Computed values

- monoclinic Cu1 Hg2 In1 Te4 [Cm, No. 8], +1.2% biaxial strain in the (010) plane: DFT (r2SCAN) (remark: without LO-TO splitting) highest zone-center phonon frequency 164 cm-1
- 3R-molybdenum diselenide, +1.5% uniaxial strain along [1-100], other dimensions held: DFT (LDA) (remark: without LO-TO splitting) highest zone-center phonon frequency 345 cm-1; vs lab value: MoSe2 (monolayer, P63/mmc): highest zone-centre phonon 355.1 cm⁻¹ (monolayer, 4 K, near-resonant Raman)
- trigonal Ga2 Ni2 Sn1 [P-3m1, No. 164], -4.5% biaxial strain in the (0001) plane, other dimensions held: DFT-PBEsol (remark: without LO-TO splitting) highest zone-center phonon frequency 288 cm-1
- α-Al4SiC4, +2.25% uniaxial strain along [11-20], other dimensions held: DFT-PBEsol (remark: without LO-TO splitting) highest zone-center phonon frequency 884 cm-1
- Nb4Co3Ir [I4/mmm]: DFT (r2SCAN) (remark: without LO-TO splitting) highest zone-center phonon frequency 273 cm-1
- RbCdTlCl6 [P312]: hybrid DFT (HSE06) (remark: without LO-TO splitting) highest zone-center phonon frequency 252 cm-1
- tetragonal Ga2 In1 Ti1 [P4/mmm, No. 123]: hybrid DFT (HSE06) (remark: without LO-TO splitting) highest zone-center phonon frequency 222 cm-1
- In4P3Bi [Amm2], on the lattice of In4As3Bi: DFT (r2SCAN) (remark: without LO-TO splitting) highest zone-center phonon frequency 275 cm-1
- tetragonal Ag3 Ba1 Zn1 [I4mm, No. 107]: PET-OMat-S (machine-learned potential) (remark: without LO-TO splitting) highest zone-center phonon frequency 150 cm-1
- monoclinic Br1 Ca4 Cl1 H6 [C2/m, No. 12], -0.75% biaxial strain in the (010) plane: DFT (r2SCAN) (remark: without LO-TO splitting) highest zone-center phonon frequency 1168 cm-1
- InGaO3 [Cmc21], -1.5% uniaxial strain along [100]: HSE06+D3(BJ) (remark: without LO-TO splitting) highest zone-center phonon frequency 750 cm-1
- tetragonal Ag1 Co1 Sc2 [P4/mmm, No. 123]: hybrid DFT (HSE06) (remark: without LO-TO splitting) highest zone-center phonon frequency 251 cm-1
- SiSn [Cm], at 6 GPa: DFT-PBEsol (remark: without LO-TO splitting) highest zone-center phonon frequency 498 cm-1
- monoclinic Hg1 Pb1 S1 Te1 [Cm, No. 8]: DFT-PBEsol (remark: without LO-TO splitting) highest zone-center phonon frequency 294 cm-1
- cubic Cr7 Ge1 [Pm-3, No. 200], -0.5% biaxial strain in the (001) plane: PET-OMat-S (machine-learned potential) (remark: without LO-TO splitting) highest zone-center phonon frequency 318 cm-1
- Cd2Zn3S2Se3 [Imm2], -2.25% uniaxial strain along [010]: DFT (r2SCAN) (remark: without LO-TO splitting) highest zone-center phonon frequency 307 cm-1